First-principles data

- Rh (Fm-3m): HSE06 calculated E<sub>gap</sub> 0.0 eV; vs expt.: band gap 0 eV (a metal, no gap)
- Ba<sub>2</sub>ScFeO<sub>6</sub> (Fm-3m): LC-ωPBE (remark: not the ground state) calculated E<sub>gap</sub> 7.1 eV
- Al<sub>2</sub>AsSb (P-4m2), -1.5% uniaxial deformation along [110]: PBEsol calculated E<sub>gap</sub> 0.6 eV
- MgZn<sub>3</sub>Zr<sub>4</sub>Rh<sub>4</sub> (I4mm), -0.8% uniaxial deformation along [001]: HSE12s calculated E<sub>gap</sub> 0.0 eV
- GaAl3P2As2 (Amm2): revM06 calculated E<sub>gap</sub> 3.2 eV
- SiSSe (C2/m), at a pressure of 3 GPa: HSE06+D3 calculated E<sub>gap</sub> 2.8 eV
- Cd3ZnHgSe4Te (Cm): vdW-DF3-opt1 (remark: doubtful: the gap is so narrow that the bands may be crossed or inverted) calculated E<sub>gap</sub> 0.1 eV
- ZrPt2S6 (C2/m): HSE06+D3(BJ) calculated E<sub>gap</sub> 1.6 eV
- GaAlSb<sub>2</sub> (I-42d): LDA calculated E<sub>gap</sub> 0.6 eV
- Bi2SiO5 (Cmc21), -1.5% biaxial strain in the (100) plane: HSE06 calculated E<sub>gap</sub> 4.2 eV
- HgZn<sub>3</sub>Se<sub>2</sub>Te<sub>2</sub> (R3m), -1% uniaxial deformation along [1-100]: r2SCAN+D3(BJ) (remark: doubtful: so small a gap may close between the k-points) calculated E<sub>gap</sub> 0.0 eV
- TaPO<sub>5</sub> (P4/nmm): MN15-L calculated E<sub>gap</sub> 4.8 eV
- Hf2TaWC4 (I4/mmm): LDA calculated E<sub>gap</sub> 0.0 eV
- Hf<sub>2</sub>TeSe (Imma): BEEF-vdW calculated E<sub>gap</sub> 0.0 eV
- Pb<sub>2</sub>SnSe<sub>2</sub>Te (Immm): HSE12s (remark: doubtful: the gap is so narrow that the bands may be crossed or inverted) calculated E<sub>gap</sub> 0.1 eV
- BaPbHgO<sub>2</sub>Br<sub>2</sub> (Cm): revM06 calculated E<sub>gap</sub> 5.5 eV
- InAlO3 (R3m): PBEsol calculated E<sub>gap</sub> 2.2 eV
- K<sub>4</sub>TeSe (P4/mmm): PBEsol+D3(BJ)-ATM calculated E<sub>gap</sub> 2.1 eV
- orthorhombic InS: LDA calculated E<sub>gap</sub> 0.7 eV; vs expt.: band gap 1.9 eV (single crystal, 300 K, optical measurements)
- NbPdSi (I4mm): PBEsol+DMFT calculated E<sub>gap</sub> 0.0 eV
- BaAu<sub>2</sub>B<sub>2</sub> (I4/mmm), keeping the BaRh<sub>2</sub>B<sub>2</sub> lattice: MS2 calculated E<sub>gap</sub> 0.0 eV
- zinc-blende BeTe, -0.75% uniaxial deformation along [110]: HSE06 calculated E<sub>gap</sub> 2.6 eV; vs expt.: unstrained BeTe (F-43m): band gap 2.8 eV (indirect)
- LaNiCu2 (R-3m): PBEsol calculated E<sub>gap</sub> 0.0 eV
- RhIr<sub>7</sub> (Fm-3m): PBEsol calculated E<sub>gap</sub> 0.0 eV